{"compound": "PbTiO3", "space_group": "Amm2", "method": "MS2", "volume [Å³ per atom]": 12.3, "lab value": "PbTiO3 (P4mm): volume = 12.66 Å³/atom (90 K, diffraction)"}
{"compound": "tetragonal Zn2AuAl intermetallic", "space_group": "P4/mmm", "method": "MS1", "remark": "doubtful", "DOS within ~0.2 eV of E_F [states/eV per atom]": 0.279, "⟨v_F⟩ [10⁵ m/s]": 11.09}
{"compound": "hexagonal Ca2AuZn2Sb3 (calcium gold zinc antimonide)", "space_group": "P63/mmc", "system": "at p = 0.5 GPa", "method": "r2SCAN", "DOS within ~0.4 eV of E_F [states/eV per atom]": 0.095}
{"compound": "orthorhombic AuCuHfSn4Zr", "space_group": "Pmm2", "method": "LDA", "remark": "doubtful: it includes the strain energy of another functional's geometry", "E_form [eV per atom]": -0.32}
{"compound": "monoclinic Au3Ag7 intermetallic", "space_group": "C2/m", "method": "PBEsol", "lowest zone-center optical phonon frequency (negative if imaginary) [1/cm]": 57.13}
{"compound": "orthorhombic PtCuAl2 intermetallic", "space_group": "Imm2", "method": "MACE-MPA-0 (machine-learned potential)", "remark": "without LO-TO splitting", "highest-frequency Γ mode without LO–TO splitting [1/cm]": 334}
{"compound": "trigonal Fr2SnH6 (francium tin hydride)", "space_group": "P-3m1", "method": "PBEsol", "incompressibility [GPa]": 17}
{"compound": "hexagonal HfCuSn intermetallic", "space_group": "P63/mmc", "method": "r2SCAN", "volume [Å³ per atom]": 18.1}